Computed values

We ran r2SCAN on BaGeAs$_{2}$ [I$\bar{4}$2d] (carriers: holes, per-atom: 0.05) and found that its superconducting temperature with 0.05 holes per atom in r2SCAN is 0.0 K, its superconducting temperature by anisotropic theory with 0.05 holes per atom in r2SCAN is 0.0 K, its electron-phonon coupling λ with 0.05 holes per atom in r2SCAN is 0.18 and its logarithmic mean energy of the phonons that couple with 0.05 holes per atom in r2SCAN is 11.2 meV.
We ran HSE06 on Hf$_{2}$O(SO$_{4}$)$_{3}$ [R$\bar{3}$c] and found that its calculated least direct gap is 6.87 eV and its calculated band gap with spin-orbit coupling is 6.84 eV.
When Tl$_{4}$SiS$_{4}$ [Cc] is calculated with HSEsol (remark: without LO-TO splitting), the highest zone-center phonon is 522 cm⁻¹.
When BiAsO$_{3}$ [P2$_{1}$/c] (scheme: MBD-FI, parts: layers) is calculated with HSE06+MBD-FI (on r2SCAN+D4's structures), the exfoliation energy in HSE06+MBD-FI is 24.0 meV/Å².
When barium selenite [R3m] is calculated with DD-RSH-CAM with spin-orbit coupling, the calculated excess of the least direct gap over the band gap by DD-RSH-CAM is 0.00 eV.
When PbAs$_{2}$O$_{6}$ [P$\bar{3}$1m] is calculated with DD-r2SCANH with spin-orbit coupling, the calculated band gap is 4.62 eV.
We ran r2SCAN on FeN4 [P-1] and found that its formation energy is 0.52 eV per atom.
We ran an independent-particle absorption spectrum (r2SCAN+U, shifted to HSE06's gap) on TiNbO$_{4}$ (titanium niobium oxide) [I4$_{1}$md] (gap: HSE06, wavelength: 589, thickness: 500) and found that its calculated height of the onset of absorption above the band gap is 0.23 eV, its refractive index at 589 nm is 3.18 and its birefringence at 589 nm is 1.537.
When gallium antimonate [I4$_{1}$md] is calculated with r2SCAN, the bulk modulus is 214 GPa.
When barium hexafluoroantimonate [P$\bar{1}$] is calculated with r2SCAN+rVV10, the density is 4.86 g/cm³, the energy above competing phases is -52 meV/atom and the cohesive energy is 4.17 eV/atom.
When ordered Hf$_{0.5}$Zr$_{0.5}$O$_{2}$ [Cmmm] is calculated with HSE06, the calculated least direct gap is 5.30 eV and the calculated band gap with spin-orbit coupling is 5.30 eV.
When 3R-cuprous ferrite (start: r²SCAN+U) is calculated with G0W0 from r2SCAN+U with spin-orbit coupling, the band gap by G0W0 from r2SCAN+U with spin-orbit coupling is 1.24 eV and the splitting of the conduction edge between the spins by G0W0 from r2SCAN+U with spin-orbit coupling is 0.00 eV.
We ran r2SCAN+U on CuBe$_{4}$CoO$_{6}$ (copper beryllium cobalt oxide) [R3m] and found that its magnetic moment is 0.00 μB per atom.
We ran HSE06 on La$_{2}$ZnO$_{4}$ (lanthanum zinc oxide) [Pnma] and found that its calculated least direct gap is 4.40 eV, its density is 5.60 g/cm³ and its energy above competing phases is 36 meV/atom.
We ran r2SCAN on ordered Ga$_{0.5}$Al$_{0.5}$F$_{2}$ [Cc] and found that its density is 3.63 g/cm³, its energy above competing phases is 105 meV/atom and its cohesive energy is 4.76 eV/atom.
We ran derived from AMSET without the carriers' screening of phonons (r2SCAN's bands fitted to HSE06's, with spin-orbit coupling), and from the phonons' Boltzmann equation (r2SCAN+rVV10) on ordered Mg$_{0.25}$Cd$_{0.75}$Sb$_{2}$ [C222] (temperature: 300) and found that its peak figure of merit with holes at 300 K for the calculated lattice is 0.32.
We ran r2SCAN+U on HfVO$_{4}$ (hafnium vanadium oxide) [P2$_{1}$/c] (remark: the magnetic order is undecided) and found that its largest atomic moment is 0.84 μB, its magnetisation is 0.18 T and its lead of parallel spins over the best other order is 0.0 meV per magnetic atom.
When LaSbS$_{3}$ [P2$_{1}$/m] is calculated with r2SCANh, the calculated least direct gap is 2.58 eV, the calculated band gap with spin-orbit coupling is 2.49 eV, the density is 4.78 g/cm³ and the energy above competing phases is 37 meV/atom.
We ran r2SCAN+rVV10 on RbNbS$_{2}$ (rubidium niobium sulfide) [P$\bar{6}$m2] and found that its density is 4.84 g/cm³, its energy above competing phases is 22 meV/atom and its cohesive energy is 4.82 eV/atom.
We ran r2SCAN on KAgTa$_{2}$Si$_{4}$O$_{14}$ [P2$_{1}$] and found that its bulk modulus is 93 GPa.
We ran r2SCAN+rVV10 on sodium orthoniobate [I$\bar{4}$3m] and found that its volume is 11.9 Å³ per atom. Experiment gives Na3NbO4 (C2/m) a volume of 12.16 Å³/atom (20 K, diffraction).
When Sc4N3 [R-3m] is calculated with r2SCAN, the formation energy is -1.88 eV per atom.
We ran r2SCAN on Ba$_{4}$BiSb$_{3}$O$_{12}$ [R$\bar{3}$] and found that its density is 7.05 g/cm³, its energy above competing phases is 36 meV/atom and its cohesive energy is 4.82 eV/atom.
When Li$_{2}$Ti$_{3}$Pd$_{2}$AuAl$_{3}$ [Imm2] is calculated with B3LYP, the volume is 15.8 Å³ per atom.